DFT results

DFT-r2SCAN run on LaB2N3 [Cmc2_1] finished: energy above competing phases = 29 meV/atom
r²SCAN+rVV10 run on BaCu2SnTe4 [Ama2] finished: density = 5.88 g/cm³, energy above competing phases = 23 meV/atom, cohesive energy = 3.63 eV/atom
a learned potential, on a structure that the potential relaxed and DFT didn't run on Cs2PtGe [Cmcm] finished: volume by a learned potential, on a structure that it relaxed and DFT didn't = 50.32 Å³ per atom, formation energy by a learned potential, on a structure that it relaxed and DFT didn't = -0.199 eV per atom, energy above rivals by a learned potential, on a structure that it relaxed and DFT didn't = 50 meV per atom
r²SCAN+rVV10 run on RbCuTe2 [P4/nmm] finished: volume = 30.7 Å³/atom
DFT-r2SCAN run on RbAgSe [P4/nmm] finished: energy of formation = -0.78 eV/atom
DFT-PBEsol run on Ho5Mg3P5S2 [P3m1] finished: energy of formation = -1.45 eV/atom
r²SCAN with independent particles and G0W0's gap run on Hg8Sb3O4F15 [P-1], gap: G0W0, wavelength: 589, thickness: 500 finished: spread of the onset of absorption between polarisations = 0.28 eV, absorption coefficient at 589 nm = 0.00 per μm, limiting solar efficiency of a film 500 nm thick = 0.0 %, electronic permittivity by independent particles = 3.29, Abbe number = 21.7
DFT-PBEsol run on ZrCrB4 [Cmmm] finished: energy of formation = -0.76 eV/atom
linear response in PBEsol run on ScIr2Zn [Fm-3m] finished: electron-phonon coupling λ = 0.31
DFT-HSE06 run on Rb2PtH3At3 [P31m] finished: calculated band gap = 3.64 eV
a learned potential, which relaxed it where DFT didn't run on TiNiBe4 [P-6m2] finished: volume, as a learned potential alone relaxes it = 9.95 Å³ per atom, formation energy, as a learned potential alone relaxes it = -0.257 eV per atom, energy above rivals, as a learned potential alone relaxes it = 42 meV per atom
DFT-r2SCAN run on TaH [P3121] finished: net moment = 0.00 μB/atom
r²SCAN, from the Fermi surface run on L12 Fe3Pt finished: mean plasma frequency = 6.18 eV
anisotropic Eliashberg theory in PBEsol run on Ag3Sb [Pmm2] finished: superconducting temperature by anisotropic Eliashberg theory = 1.2 K
rev-vdW-DF2 run on hafnium silicon selenide [P4/nmm] finished: volume = 18.0 Å³/atom; vs observed: volume = 18.27 Å³/atom (diffraction)
DFT-HSE06 run on Ca3Bi2Si3O12 [Ia-3d] finished: calculated least direct gap = 4.54 eV, calculated band gap with spin-orbit coupling = 3.98 eV
DFT-r2SCAN run on KPb3 [Pm-3m] finished: energy of formation = -0.12 eV/atom
DFT-r2SCAN run on Ta3Ni4P4 [Pm] finished: spin polarisation of the current, negative for the minority spin = 0.0 %, lowest plasma frequency of any direction = 2.06 eV, highest plasma frequency of any direction = 2.39 eV, resistivity times mean free path = 22.3 10⁻¹⁶ Ω m², resistivity times mean free path, along the best axis = 19.2 10⁻¹⁶ Ω m², resistivity times mean free path, along the worst axis = 26.3 10⁻¹⁶ Ω m²
r²SCAN+rVV10 run on RhReAs2Te2 [P2_12_12] finished: static permittivity = 32.1
DFT-PBE run on CsTlTe [P6_3mc] finished: volume = 48.0 Å³/atom
DFT-r2SCAN run on CoCuAl2 [Fm-3m] finished: spin polarisation of the current, negative for the minority spin = 0.0 %, lowest plasma frequency of any direction = 4.41 eV, highest plasma frequency of any direction = 4.41 eV, mean product of resistivity and mean free path = 13.7 10⁻¹⁶ Ω m², resistivity times mean free path, along the best axis = 13.7 10⁻¹⁶ Ω m², resistivity times mean free path, along the worst axis = 13.7 10⁻¹⁶ Ω m²
DFT-r2SCAN run on Lu3InO6 [R-3] finished: density = 8.89 g/cm³, energy above competing phases = 18 meV/atom, cohesive energy = 6.58 eV/atom
r²SCAN+rVV10 run on rubidium trichlorostannate [Pna2_1] finished: density = 3.17 g/cm³, energy above competing phases = 27 meV/atom, cohesive energy = 3.31 eV/atom
DFT-r2SCAN run on Zr4CON2 [R-3m] finished: energy of formation = -1.88 eV/atom
r²SCAN with spin-orbit coupling run on MgHfNi2Bi2 [P-4m2] finished: inversion energy by r2SCAN (negative if inverted) = 0.37 eV
r²SCAN+D4 run on Zr3Te4 [P-3m1] finished: calculated band gap = 0.00 eV
r²SCAN+rVV10, averaged at 300 K run on Tl2CdSnTe4 [I-42m] finished: mean hole mass = 0.41 mₑ
r²SCAN+rVV10 run on TiO(SeO3) [P21/c] finished: density = 4.18 g/cm³, energy above competing phases = 69 meV/atom, cohesive energy = 5.20 eV/atom
G₀W₀@r²SCAN run on RbKTeSe2 [Cmc2_1], start: r²SCAN finished: least direct gap by G0W0 from r2SCAN = 2.00 eV, excess of the least direct gap over the band gap by G0W0 from r2SCAN = 0.07 eV
r²SCAN, from the Fermi surface run on LiZrPt2 [Fm-3m] finished: mean plasma frequency = 7.05 eV
r²SCAN+rVV10 run on ThSeS [Pnma] finished: energy of formation = -2.25 eV/atom
DFT-r2SCAN run on P8O17 [Pm] finished: net moment = 0.00 μB/atom